Within HSE06, Cs3Ca2I7 (I4/mmm) is found to have a theoretical smallest direct gap of 4.98 eV, a theoretical electronic band gap Eg with SOC included of 4.54 eV and a theoretical direct gap Eg,dir with spin-orbit coupling included of 4.63 eV.

Within HSE06, Tl2YInBr6 (R3) is found to have a theoretical smallest direct gap of 3.40 eV, a theoretical electronic band gap Eg with SOC included of 3.16 eV and a theoretical direct gap Eg,dir with spin-orbit coupling included of 3.26 eV.

Within HSE06, CaBi2SnO8 (Cmmm) is found to have a theoretical smallest direct gap of 1.00 eV, a theoretical electronic band gap Eg with SOC included of 1.05 eV and a theoretical direct gap Eg,dir with spin-orbit coupling included of 1.05 eV.

Rb2US2Cl4 (C2/m) was studied in r2SCAN+rVV10, where its theoretical smallest direct gap equals 1.42 eV and its theoretical electronic band gap Eg with SOC included equals 1.08 eV.

RbNaNbCl6 (P-31c) was studied in HSE06, where its theoretical smallest direct gap equals 1.62 eV.

Within GW (G0W0 from r2SCAN), molybdic anhydride (Cmcm) is found to have a theoretical smallest direct gap of 3.15 eV, a quasiparticle renormalization factor Z at the VBM of 0.72, a spectral weight of the quasiparticle peak at the CBM of 0.77, a theoretical electronic band gap Eg with SOC included of 3.03 eV and a theoretical direct gap Eg,dir with spin-orbit coupling included of 3.15 eV. In the lab, MoO3 (orthorhombic alpha-MoO3, Pnma) shows a smallest direct gap of 3.2 eV (nanostructure, diffuse reflectance spectroscopy) and a band gap of 3.2 eV.

Within HSE06, W2O3(PO4)2 (Pnma) is found to have a theoretical smallest direct gap of 4.11 eV, a theoretical electronic band gap Eg with SOC included of 3.97 eV and a theoretical direct gap Eg,dir with spin-orbit coupling included of 4.10 eV.

CuAl2Cr3S8 (R3m) was studied in HSE06, where its theoretical smallest direct gap equals 2.14 eV.

YZnPO (R-3m) was studied in HSE06, where its theoretical smallest direct gap equals 2.10 eV and its theoretical electronic band gap Eg with SOC included equals 2.03 eV.

Within HSE06, K2HgCl4·H2O (Pbam) is found to have a theoretical smallest direct gap of 3.96 eV, a theoretical electronic band gap Eg with SOC included of 3.93 eV and a theoretical direct gap Eg,dir with spin-orbit coupling included of 3.93 eV.

ordered Bi2Te1.5Se1.5 (R3m) was studied in GW (G0W0 from r2SCAN), where its theoretical smallest direct gap equals 0.68 eV, its quasiparticle renormalization factor Z at the VBM equals 0.76 and its spectral weight of the quasiparticle peak at the CBM equals 0.78.

Within HSE06, C15H16N2O6 (P21) is found to have a theoretical smallest direct gap of 4.67 eV and a theoretical electronic band gap Eg with SOC included of 4.65 eV.

Within HSE06, C2H10N12O (P-1) is found to have a theoretical smallest direct gap of 4.93 eV and a theoretical electronic band gap Eg with SOC included of 4.64 eV.

Li3LaSb2 (P-3m1) was studied in HSE06, where its theoretical smallest direct gap equals 1.14 eV, its theoretical electronic band gap Eg with SOC included equals 0.26 eV and its theoretical direct gap Eg,dir with spin-orbit coupling included equals 0.99 eV.

PbCo2V2O8 (I41cd) was studied in HSE06, where its theoretical smallest direct gap equals 3.61 eV and its theoretical electronic band gap Eg with SOC included equals 3.56 eV.

Within HSE06, La2MnSbO7 (Imma) is found to have a theoretical smallest direct gap of 1.49 eV and a theoretical electronic band gap Eg with SOC included of 1.49 eV.

Sr2YRhO6 (P21/c) was studied in HSE06, where its theoretical smallest direct gap equals 1.25 eV.

Within HSE06, keutschite (AgCu2AsS4) is found to have a theoretical smallest direct gap of 1.21 eV and a theoretical electronic band gap Eg with SOC included of 1.20 eV.

Li10B14O25Br2 (F23) was studied in HSE06, where its theoretical smallest direct gap equals 7.92 eV and its theoretical electronic band gap Eg with SOC included equals 7.83 eV.

CeB12H12 (P31c) was studied in HSE06, where its theoretical smallest direct gap equals 1.11 eV.

SrRhTeO6 (P-31c) was studied in HSE06, where its theoretical smallest direct gap equals 1.89 eV.

Ag3InF8 (P1) was studied in HSE06, where its theoretical smallest direct gap equals 0.90 eV.

Within r2SCAN+U+rVV10, RbCoAlCl6 (C2) is found to have a theoretical smallest direct gap of 3.35 eV.

Within HSE06, CeMo2SbO9 (C2/c) is found to have a theoretical smallest direct gap of 2.75 eV.